First-principles data

At the DFT-r2SCAN level, ordered CuGa0.5Al0.5O2 [Pnnm] shows a calculated E_gap of 1.83 eV. Experimentally, CuGa0.5Al0.5O2 (alloy, R-3m) has a band gap of 2.84 eV (optical absorption).

At the LAK level, BaCd2 [Fd-3m] (constrained to the BaIn2 lattice) shows a density of electronic states g(E) within roughly 0.2 eV on either side of the Fermi level of 0.939 states/eV per atom.

According to DFT (LDA), ScCo2Si2 [I4/mmm] has a density of electronic states g(E) within roughly 0.2 eV on either side of the Fermi level of 0.508 states/eV per atom.

According to optB88-vdW, TlIrTe2 [P-3m1] has a formation energy per atom of -0.14 eV atom⁻¹.

At the DFT (LDA) level, MgSc2Ru [P4/mmm] shows a mean atomic volume of 19.0 A^3/atom.

According to DFT-PBEsol, Hg3SSe2 [Imm2] (remark: without LO-TO splitting) has a maximum zone-center phonon frequency (no LO-TO splitting) of 249 cm-1.

At the DFT-r2SCAN level, Zr2Ir3Al2 [R-3m] (constrained to the Zr2Ir3In2 lattice) shows a density of electronic states g(E) within roughly 0.2 eV on either side of the Fermi level of 0.314 states/eV per atom.

According to DFT-PBEsol, SrSn5Te6 [C2/m] has a K_0 of 44 GPa.

At the MACE-MPA-0 (machine-learned potential) level, ordered In0.4Sc0.6N [R3m] shows a mean atomic volume of 15.3 A^3/atom.

At the MEAM (force field) level, CrNi5 [P4/mmm] shows a second-order elastic constant C44 of 117.1 GPa, a Poisson's ratio (Hill) of 0.307, a longitudinal acoustic velocity (polycrystalline average) of 5.844 km/s, a transverse acoustic velocity v_T in polycrystalline form of 3.086 km/s and a Debye temperature from elastic wave velocities of 460.5 K.

At the DFT-HSE06 level, CoPt3Si8 [Pm-3m] shows a wavenumber of the lowest-lying optical phonon at the Brillouin zone centre (negative if imaginary) of 101.2 cm-1.

According to optPBE-vdW, Au2Ga2S3Se [P3m1] (at 3 GPa) has a mean atomic volume of 23.3 A^3/atom.

According to DFT-r2SCAN, Mn3GaN [P-4m2] (constrained to the Mn3AgN lattice) has a net magnetization of 0.00 μB/atom.

At the TASK level, ordered AgSn0.5Ge0.5As [P1] shows a calculated E_gap of 0.00 eV.

At the PET-OMat-S (machine-learned potential) level, fluorite-type LaH2 ((110) in-plane biaxial strain of +3%, no out-of-plane cell relaxation) shows an E(ε) − E(0) of 11.98 meV/atom and a mean in-plane stress (negative in compression) of 3.943 GPa.

According to DFT-r2SCAN, Mg2Cd [C2/c] (constrained to the Mg2Rh lattice) has a density of electronic states g(E) within roughly 0.2 eV on either side of the Fermi level of 0.267 states/eV per atom, a directionally averaged bare plasma frequency of 7.162 eV and a mean ρ_0 × λ over crystal directions of 11.22 10⁻¹⁶ Ω m².

According to SevenNet-l3i5 (machine-learned potential), NiAlGe [F-43m] (ε_[110] = +0.8%, uniaxial) has a mean atomic volume of 15.0 A^3/atom.

At the HSE06+D3(BJ) level, SnMoS4 [R3m] shows a calculated min. direct gap of 1.514 eV.

At the DFT-r2SCAN level, Mg4RhAg [P4/mmm] (remark: without LO-TO splitting) shows a maximum zone-center phonon frequency (no LO-TO splitting) of 342 cm-1.

According to DFT-PBEsol, Cu2AgAl3 [P4/mmm] has a density of electronic states g(E) within roughly 0.2 eV on either side of the Fermi level of 0.346 states/eV per atom, a second-order elastic constant C11 of 124.5 GPa, a second-order elastic constant C12 of 115.4 GPa, a second-order elastic constant C13 of 113.5 GPa, a second-order elastic constant C33 of 101.4 GPa and a second-order elastic constant C44 of -0.60 GPa.

At the DFT-HSE06 level, ordered In0.4Ga0.2Al0.4P0.6Sb0.4 [Cm] shows a ρ of 4.472 g/cm³, an average nearest-neighbor distance of 2.470 angstrom, a lattice parameter a of 21.74 angstrom, a unit-cell edge length b of 4.156 angstrom, a lattice parameter c of 5.884 angstrom and a β (conventional cell) of 105.5 deg.

At the DFT-r2SCAN level, Au3SnBi2 [Fmmm] shows a mean atomic volume of 24.8 A^3/atom.

At the DFT-r2SCAN level, Cs2Cd2SPo2 [C2/m] shows a reciprocal of the direction-averaged inverse hole effective mass of 0.442 m0.

At the DFT-PBEsol level, Ta10AgAu [C2/m] shows a density of electronic states g(E) within roughly 0.4 eV on either side of the Fermi level of 0.940 states/eV per atom, a Hill-averaged shear modulus G_H of 63.98 GPa, a polycrystalline Young's modulus (Hill) of 174.0 GPa, a maximum zone-centre phonon frequency ω_max of the modelled cell of 184.4 cm-1, a mixing energy relative to Ta5Au and Ta5Ag in the Cmmm structure of -1.759 meV/atom and a Poisson's ratio (Hill) of 0.360.